PBEsol run on Au1 Ce1 Ge1 (space group P6_3mc, #186), -1.6% (11-20) biaxial strain finished: lattice parameter a = 4.364 Å, c-axis length = 7.656 Å, D_calc = 10.62 g cm⁻³, ⟨d_NN⟩ = 2.715 Å, distance from gold to the closest atom in its first coordination shell = 2.545 Å, maximum first-shell Au–neighbour separation r_max = 2.571 Å [measured: unstrained Au1 Ce1 Ge1 (P63mc): a = 4.457, c = 7.852 Å (15 K, neutron powder diffraction)]
r2SCAN run on Hf1 Hg1 O3 (space group R-3, #148), under an applied pressure of 6 GPa finished: V/N = 13 Å³ per atom
PBEsol run on SnReS4 (space group Pmma) (remark: doubtful: the cells may differ in a second way, such as a distortion that only some of them made, so their differences needn't come from the stated change) finished: D_calc = 6.115 g cm⁻³, ⟨d_NN⟩ = 2.312 Å, lattice parameter a = 9.473 Å, unit-cell edge length b = 3.104 Å, c-axis length = 7.999 Å
CHGNet 0.3.0+D3(BJ) (machine-learned potential) run on Ba1 Cu1 Sb1 (space group P6_3/mmc, #194), +0.5% (10-10) biaxial strain finished: energy difference ΔE with respect to the unstrained lattice = 0.163 meV per atom, mean in-plane normal stress in the tension-positive convention = 0.187 GPa